InWO$_{3}$ (#2) | the learned potential PET-MAD, at its own relaxed structure and not DFT's | mean atomic volume of the MLFF-optimized structure: 13.47 Å³ per atom | E$_{f}$ (MLIP energies, MLIP-relaxed geometries): -1.868 eV/atom | ΔE$_{MLIP}$ vs. competing phases (all phases MLIP-relaxed): 22 meV atom⁻¹
Ba2ScVN4 (Pca21) | the learned potential PET-OMATPES, at its own relaxed structure and not DFT's | mean atomic volume of the MLFF-optimized structure: 17.29 Å³ per atom | E$_{f}$ (MLIP energies, MLIP-relaxed geometries): -1.353 eV/atom | ΔE$_{MLIP}$ vs. competing phases (all phases MLIP-relaxed): 163 meV atom⁻¹
AuRu$_{2}$O$_{6}$ (#2) | the learned potential PET-MAD, at its own relaxed structure and not DFT's | mean atomic volume of the MLFF-optimized structure: 14.33 Å³ per atom | E$_{f}$ (MLIP energies, MLIP-relaxed geometries): -0.673 eV/atom | ΔE$_{MLIP}$ vs. competing phases (all phases MLIP-relaxed): 153 meV atom⁻¹
ScIrB (#12) | the learned potential PET-MAD, at its own relaxed structure and not DFT's | mean atomic volume of the MLFF-optimized structure: 13.24 Å³ per atom | E$_{f}$ (MLIP energies, MLIP-relaxed geometries): -0.875 eV/atom | ΔE$_{MLIP}$ vs. competing phases (all phases MLIP-relaxed): 98 meV atom⁻¹
Hf$_{3}$N$_{4}$ (#12) | the learned potential PET-MAD, at its own relaxed structure and not DFT's | mean atomic volume of the MLFF-optimized structure: 13.03 Å³ per atom | E$_{f}$ (MLIP energies, MLIP-relaxed geometries): -1.893 eV/atom | ΔE$_{MLIP}$ vs. competing phases (all phases MLIP-relaxed): -85 meV atom⁻¹; vs expt.: Hf3N4 (I-43d): volume = 10.75 Å³/atom (diffraction)
BaP$_{2}$ (#15) | the learned potential PET-MAD, at its own relaxed structure and not DFT's | mean atomic volume of the MLFF-optimized structure: 28.30 Å³ per atom | E$_{f}$ (MLIP energies, MLIP-relaxed geometries): -0.982 eV/atom | ΔE$_{MLIP}$ vs. competing phases (all phases MLIP-relaxed): 37 meV atom⁻¹
HfCu$_{2}$ (#139) | the learned potential PET-MAD, at its own relaxed structure and not DFT's | mean atomic volume of the MLFF-optimized structure: 15.00 Å³ per atom | E$_{f}$ (MLIP energies, MLIP-relaxed geometries): -0.135 eV/atom | ΔE$_{MLIP}$ vs. competing phases (all phases MLIP-relaxed): 44 meV atom⁻¹
BaTeO$_{3}$ (#12) | the learned potential PET-MAD, at its own relaxed structure and not DFT's | mean atomic volume of the MLFF-optimized structure: 18.61 Å³ per atom | E$_{f}$ (MLIP energies, MLIP-relaxed geometries): -2.038 eV/atom | ΔE$_{MLIP}$ vs. competing phases (all phases MLIP-relaxed): 49 meV atom⁻¹; vs expt.: BaTeO3 (P21/m): volume = 18.76 Å³/atom (diffraction)
Sc2SnS4 (C2/m) | the learned potential PET-MAD, at its own relaxed structure and not DFT's | mean atomic volume of the MLFF-optimized structure: 23.48 Å³ per atom | E$_{f}$ (MLIP energies, MLIP-relaxed geometries): -1.687 eV/atom | ΔE$_{MLIP}$ vs. competing phases (all phases MLIP-relaxed): 25 meV atom⁻¹
AgAl (#51) | the learned potential PET-MAD, at its own relaxed structure and not DFT's | mean atomic volume of the MLFF-optimized structure: 16.34 Å³ per atom | E$_{f}$ (MLIP energies, MLIP-relaxed geometries): 0.015 eV/atom | ΔE$_{MLIP}$ vs. competing phases (all phases MLIP-relaxed): 61 meV atom⁻¹; vs expt.: AgAl (R-3m): volume = 17.18 Å³/atom (diffraction)
InGe3N5 (P21/m) | the learned potential PET-MAD, at its own relaxed structure and not DFT's | mean atomic volume of the MLFF-optimized structure: 13.94 Å³ per atom | E$_{f}$ (MLIP energies, MLIP-relaxed geometries): -0.020 eV/atom | ΔE$_{MLIP}$ vs. competing phases (all phases MLIP-relaxed): 123 meV atom⁻¹
Ga (#139) | the learned potential PET-MAD, at its own relaxed structure and not DFT's | mean atomic volume of the MLFF-optimized structure: 19.69 Å³ per atom | E$_{f}$ (MLIP energies, MLIP-relaxed geometries): 0.047 eV/atom | ΔE$_{MLIP}$ vs. competing phases (all phases MLIP-relaxed): 47 meV atom⁻¹; vs expt.: Ga (Cmcm): volume = 18.63 Å³/atom (220 K, diffraction)
Nb3B (P42/n) | the learned potential PET-MAD, at its own relaxed structure and not DFT's | mean atomic volume of the MLFF-optimized structure: 15.01 Å³ per atom | E$_{f}$ (MLIP energies, MLIP-relaxed geometries): -0.325 eV/atom | ΔE$_{MLIP}$ vs. competing phases (all phases MLIP-relaxed): 132 meV atom⁻¹
CuNiPtO4 (Imma) | the learned potential PET-OMATPES, at its own relaxed structure and not DFT's | mean atomic volume of the MLFF-optimized structure: 10.72 Å³ per atom | E$_{f}$ (MLIP energies, MLIP-relaxed geometries): -0.802 eV/atom | ΔE$_{MLIP}$ vs. competing phases (all phases MLIP-relaxed): 18 meV atom⁻¹
ZrSi$_{2}$N$_{4}$ (#7) | the learned potential PET-MAD, at its own relaxed structure and not DFT's | mean atomic volume of the MLFF-optimized structure: 12.36 Å³ per atom | E$_{f}$ (MLIP energies, MLIP-relaxed geometries): -1.288 eV/atom | ΔE$_{MLIP}$ vs. competing phases (all phases MLIP-relaxed): 167 meV atom⁻¹
AgAuO$_{2}$ (#14) | the learned potential PET-MAD, at its own relaxed structure and not DFT's | mean atomic volume of the MLFF-optimized structure: 14.40 Å³ per atom | E$_{f}$ (MLIP energies, MLIP-relaxed geometries): -0.210 eV/atom | ΔE$_{MLIP}$ vs. competing phases (all phases MLIP-relaxed): -43 meV atom⁻¹
Ga$_{18}$B$_{11}$ (#6) | the learned potential PET-MAD, at its own relaxed structure and not DFT's | mean atomic volume of the MLFF-optimized structure: 14.66 Å³ per atom | E$_{f}$ (MLIP energies, MLIP-relaxed geometries): 0.192 eV/atom | ΔE$_{MLIP}$ vs. competing phases (all phases MLIP-relaxed): 192 meV atom⁻¹
FeSi$_{3}$ (#15) | the learned potential PET-OMATPES, at its own relaxed structure and not DFT's | mean atomic volume of the MLFF-optimized structure: 14.46 Å³ per atom | E$_{f}$ (MLIP energies, MLIP-relaxed geometries): 0.021 eV/atom | ΔE$_{MLIP}$ vs. competing phases (all phases MLIP-relaxed): 216 meV atom⁻¹
YNi3Se4 (Pm-3n) | the learned potential PET-OMATPES, at its own relaxed structure and not DFT's | mean atomic volume of the MLFF-optimized structure: 18.86 Å³ per atom | E$_{f}$ (MLIP energies, MLIP-relaxed geometries): -0.742 eV/atom | ΔE$_{MLIP}$ vs. competing phases (all phases MLIP-relaxed): 158 meV atom⁻¹
SrSc2SiO6 (Pnma) | the learned potential PET-MAD, at its own relaxed structure and not DFT's | mean atomic volume of the MLFF-optimized structure: 13.42 Å³ per atom | E$_{f}$ (MLIP energies, MLIP-relaxed geometries): -3.502 eV/atom | ΔE$_{MLIP}$ vs. competing phases (all phases MLIP-relaxed): 78 meV atom⁻¹
AgLa$_{3}$O$_{5}$ (#42) | the learned potential PET-MAD, at its own relaxed structure and not DFT's | mean atomic volume of the MLFF-optimized structure: 17.52 Å³ per atom | E$_{f}$ (MLIP energies, MLIP-relaxed geometries): -3.046 eV/atom | ΔE$_{MLIP}$ vs. competing phases (all phases MLIP-relaxed): 72 meV atom⁻¹
Mg$_{2}$Si (#189) | the learned potential PET-MAD, at its own relaxed structure and not DFT's | mean atomic volume of the MLFF-optimized structure: 19.38 Å³ per atom | E$_{f}$ (MLIP energies, MLIP-relaxed geometries): -0.117 eV/atom | ΔE$_{MLIP}$ vs. competing phases (all phases MLIP-relaxed): 91 meV atom⁻¹; vs expt.: Mg2Si (Fm-3m): volume = 21.22 Å³/atom (diffraction), formation enthalpy = -67 kJ/mol
AuSi (#63) | the learned potential PET-MAD, at its own relaxed structure and not DFT's | mean atomic volume of the MLFF-optimized structure: 18.21 Å³ per atom | E$_{f}$ (MLIP energies, MLIP-relaxed geometries): 0.226 eV/atom | ΔE$_{MLIP}$ vs. competing phases (all phases MLIP-relaxed): 228 meV atom⁻¹
LaAsS$_{3}$ (#11) | the learned potential PET-MAD, at its own relaxed structure and not DFT's | mean atomic volume of the MLFF-optimized structure: 23.02 Å³ per atom | E$_{f}$ (MLIP energies, MLIP-relaxed geometries): -1.367 eV/atom | ΔE$_{MLIP}$ vs. competing phases (all phases MLIP-relaxed): -1 meV atom⁻¹